r2SCAN meta-GGA predicts that Ta₄V₄Fe₃Co [P4/nbm, tetragonal] has a volume of 14.1 Å³ per atom.

r2SCAN meta-GGA gives Hf₃GaO [Cmcm, orthorhombic] a volume of 16.2 Å³ per atom.

Stillinger-Weber (force field) gives ordered Zn₀.₂Cd₀.₂Hg₀.₆S₀.₂Te₀.₈ [Cm, monoclinic] a volume of 30.6 Å³ per atom.

DFT (PBEsol) gives K₃OBr [P4/mbm, tetragonal] a volume of 27.5 Å³ per atom.

DFT (PBEsol) gives GeO₂ [Cc, monoclinic] a volume of 16.2 Å³ per atom. In experiments on GeO2 (P42/mnm), the volume is 9.26 Å³/atom (diffraction).

rVV10 predicts that TaFeTe₂ [P3m1, trigonal] has a volume of 24.9 Å³ per atom.

DFT (PBEsol) predicts that Sr₃Au₂Pb₄ [C2/m, monoclinic] has a volume of 29.6 Å³ per atom.

DFT (PBEsol) predicts that PdCuSn2 [P-3m1] has a volume of 19.0 Å³ per atom.

HSEsol gives AlTe [Fm3̄m, cubic] a volume of 23.9 Å³ per atom.

HSE06 hybrid DFT predicts that CaCu3Si2Ge2O12 [C2/m] has a volume of 8.8 Å³ per atom.

r2SCAN meta-GGA gives Rh8Al5Ga3 [P1] a volume of 13.8 Å³ per atom.

r2SCAN meta-GGA gives Hf₃Si₂ [P4/mbm, tetragonal] a volume of 17.9 Å³ per atom.

PET-OMat-S (machine-learned potential) gives ordered GaP₀.₂As₀.₆Sb₀.₂ [R3m, rhombohedral] a volume of 24.4 Å³ per atom.

DFT (PBEsol) gives HfNbAu [P4/nmm, tetragonal] a volume of 18.3 Å³ per atom.

r2SCAN meta-GGA gives Fe7InCN [F-43m] a volume of 11.6 Å³ per atom.

r2SCAN+rVV10 predicts that SnTe5 [Cmcm] has a volume of 34.2 Å³ per atom.

DFT (PBEsol) gives Mn₂Ni₄Zn₃ [C2/m, monoclinic] a volume of 11.6 Å³ per atom.

r2SCAN+rVV10 predicts that Pb3Sn2S3Se2 [I4mm] has a volume of 26.7 Å³ per atom.

PET-OMat-S (machine-learned potential) gives ordered In₀.₅Ga₀.₅S [I4/mcm, tetragonal] a volume of 24.2 Å³ per atom.

r2SCAN meta-GGA predicts that AuAg₅ [P4/mmm, tetragonal] has a volume of 17.3 Å³ per atom.

r2SCAN meta-GGA gives Ga₃NPSb [Cm, monoclinic] a volume of 19.1 Å³ per atom.

HSE06 hybrid DFT gives Y₃NiTe [P2₁/m, monoclinic] a volume of 26.2 Å³ per atom.

DFT (PBEsol) predicts that Zr2HfNbSi4Bi4 [I4mm] has a volume of 20.4 Å³ per atom.

r2SCAN meta-GGA predicts that LaIr₂SnSb [P4/nmm, tetragonal] has a volume of 21.7 Å³ per atom.